First-principles data

Task: estimate the r2SCAN+U+rVV10 result for Bi2CoO5 in P-1.
Answer: ΔEf -1.23 eV per atom

Q: What does r2SCAN give for La2BN3 in Cmcm?
A: The ΔEf is -1.49 eV per atom.

Task: estimate the r2SCAN result for Be2SiON2 in P63mc.
Answer: ΔEf -1.90 eV per atom

Q: What does r2SCAN give for SrCaMnTiO6 in Pc?
A: The ΔEf is -3.04 eV per atom.

Task: estimate the r2SCAN+U result for Lu2VO5 in I-4.
Answer: ΔEf -3.42 eV per atom

Task: estimate the r2SCAN result for WAsO4 in C2/m.
Answer: ΔEf -1.83 eV per atom

Task: estimate the r2SCAN result for Nb10V14GaSn7H2 in Pmmm.
Answer: ΔEf -0.16 eV per atom

Q: What does r2SCAN give for Nb3Mn in Cmmm?
A: The ΔEf is 0.02 eV per atom.

Task: estimate the r2SCAN+U result for NiFe2SiO6 in P21/c.
Answer: ΔEf -2.00 eV per atom

Task: estimate the PBEsol result for Ti3BO in Cmcm.
Answer: ΔEf -1.50 eV per atom

Q: What does r2SCAN+rVV10 give for Ag2CdGeTe4 in I-4?
A: The ΔEf is -0.17 eV per atom.

Task: estimate the r2SCAN result for Y2IrO5 in P-1.
Answer: ΔEf -2.67 eV per atom

Task: estimate the r2SCAN+rVV10 result for AuGaTiS4 in P-1.
Answer: ΔEf -0.83 eV per atom

Q: What does r2SCAN+U give for CuV2O6 in C2?
A: The ΔEf is -1.95 eV per atom.

Task: estimate the r2SCAN result for Sc16NiGa6Al9 in Fm-3m.
Answer: ΔEf -0.51 eV per atom

Task: estimate the r2SCAN+rVV10 result for TiNb2As5 in C2/m (no spin).
Answer: ΔEf -0.65 eV per atom

Task: estimate the r2SCAN result for AlHf2O3 in Pmmn.
Answer: ΔEf -2.75 eV per atom

Task: estimate the r2SCAN result for Ba(O2)F in Cmme.
Answer: ΔEf -2.32 eV per atom

Q: What does r2SCAN give for D03 Fe3Ni?
A: The ΔEf is -0.04 eV per atom.

Q: What does HSE06 give for cubic CsFeO2?
A: The ΔEf is -1.73 eV per atom.

Task: estimate the PBEsol result for Sc2TiMnRh2 in P-3m1.
Answer: ΔEf -0.57 eV per atom

Q: What does r2SCAN give for ScAg2Sn in Cmcm?
A: The ΔEf is -0.34 eV per atom.

Task: estimate the r2SCAN+rVV10 result for HfNi4As4 in Pm.
Answer: ΔEf -0.47 eV per atom

Task: estimate the r2SCAN result for KCuFe2S4 in Cc.
Answer: ΔEf -0.76 eV per atom

Measurements on Zn2SiO4 (R-3) find a formation enthalpy of -1643 kJ/mol, or -2.433 eV/atom (298 K, Kubaschewski's thermochemical tables).
Task: estimate the r2SCAN result for Zn2SiO4 in Fddd.
Answer: ΔEf -2.17 eV per atom

Q: What does r2SCAN give for Sc2Ga3N5 in Pmn21?
A: The ΔEf is -1.20 eV per atom.

When MgAl2O4 (spinel, Fd-3m) is measured, the formation enthalpy is -2310.4 kJ/mol (298 K).
Q: What does r2SCAN give for MgAl2O4 in I-4?
A: The ΔEf is -3.10 eV per atom.

Task: estimate the HSE06 result for BeTi2O5 in Cmcm.
Answer: ΔEf -2.95 eV per atom

Q: What does r2SCAN+U give for TiRuO4 in Pmn21?
A: The ΔEf is -2.26 eV per atom.

Task: estimate the r2SCAN+rVV10 result for ScSbSe2 in P21/m.
Answer: ΔEf -1.25 eV per atom

Q: What does r2SCAN give for CsAgF6 in Pa-3?
A: The ΔEf is -1.54 eV per atom.

Task: estimate the r2SCAN result for La3AgO5 in R3m.
Answer: ΔEf -3.06 eV per atom